First-principles data

orthorhombic Cs2Na2NiPdSe4 (Pmm2) | PET-OMat-S (machine-learned potential) | ΔH_f -0.7 eV atom⁻¹
tetragonal carbon dioxide (P42/mnm), at a pressure of 6 GPa | HSE06+D3 | atomic volume 11 Å³/atom [measured: CO2 (Pa-3) at ambient pressure: volume 14.82 Å³/atom (150 K, diffraction)]